DFT results

PET-OMat-S (machine-learned potential) run on trigonal In2Ga3AlP6 (indium gallium aluminum phosphide) in P3m1, neutral point defect V_Ga (site 3 of 3), 36-atom cell, chemical potentials of the pure elements finished: defect formation energy = 4.2 eV
revPBE run on trigonal CMoNTa in P3m1, (11-20) surface plane, 7.3 Å thick film finished: calculated band gap = 0.0 eV
PET-OMat-S (machine-learned potential) run on cubic intermetallic NaMg4Sc in F-43m, point defect Ta_Sc, site fraction 1/4 finished: energy of substitution = 2.7 eV
PBEsol run on Si2GeSn in R3m, Sb substituting for Ge, under -2.4% of biaxial strain in the (0001) plane, 25% Sb finished: a = 3.966 Å, cell length c = 20.62 Å, average nearest-neighbor distance at the 4-coordinate dopant site = 2.792 Å, ΔV_atom/V_atom = 1.231 %
PBE run on SrFe2P4O14 in P-1, Ge substituting for Fe (site 2 of 2), 1 in 4 (remark: not the ground state) finished: a = 4.879 Å, b lattice parameter = 7.056 Å, cell length c = 8.194 Å, average nearest-neighbor distance at the 6-coordinate dopant site = 1.908 Å, ΔV_atom/V_atom = 0.126 %
Stillinger-Weber (force field) run on Cd4ZnHg3Se8 in Cm finished: bulk modulus B0 = 55 GPa
r2SCAN run on NbTa2O6 in P-3m1, (10-10) surface, 9.4 Å film finished: workfunction = 4.2 eV
PBEsol run on cubic Zn3CdTe4 (zinc cadmium telluride) in P-43m finished: mean atomic volume = 29 Å³/atom
r2SCAN run on trigonal NbSn2S6 (niobium tin sulfide) in P-3m1, point defect Se_S (site 1 of 3), site fraction 1/24 finished: D(E) averaged from about 0.4 eV below to about 0.4 eV above EF = 0.249 states/eV per atom
revPBE run on rhombohedral intermetallic AlCu in R-3m, (10-10) surface plane, 5.6 Å thick film (remark: doubtful: it includes the strain energy of another functional's geometry) finished: surface energy = 1.2 J m-2
PBEsol run on cubic HgMnO3 (mercury manganese oxide) in Pm-3m, point defect Ag_Hg, Ag doping level: 25% (remark: doubtful) finished: D(E) averaged from about 0.4 eV below to about 0.4 eV above EF = 0.494 states/eV per atom, spin polarization P close to the Fermi level = 64.69 %
r2SCANh+D4 run on orthorhombic Cd2SeTe in C222, -3.6% biaxial epitaxial strain on (110), i.e. {100} referred to the cubic parent cell finished: calculated width of the largest electronic gap close to EF = 1.440 eV, calculated occupied-unoccupied gap = 1.440 eV
PET-OMAD-S (machine-learned potential) run on orthorhombic NbPS in Immm finished: formation energy = -0.9 eV atom⁻¹
PBE+D3 run on 3R-gallium selenide, neutral point defect V_Ga (site 2 of 2), 28-atom supercell finished: calculated width of the largest electronic gap close to EF = 0.624 eV, calculated occupied-unoccupied gap = 0.000 eV; vs lab value: undoped GaSe (R3m): band gap = 2.0 eV
PW91 run on hexagonal HfMoN2 (hafnium molybdenum nitride) in P-6m2, (11-20) surface plane, 7.2 Å thick film (remark: doubtful: it includes the strain energy of another functional's geometry) finished: surface energy = 1.4 J m-2
RPBE run on HfSn2GeO8 in Cmm2, neutral O vacancy (site 3 of 4), 24-atom cell, from the pure elements finished: defect formation energy = 3.0 eV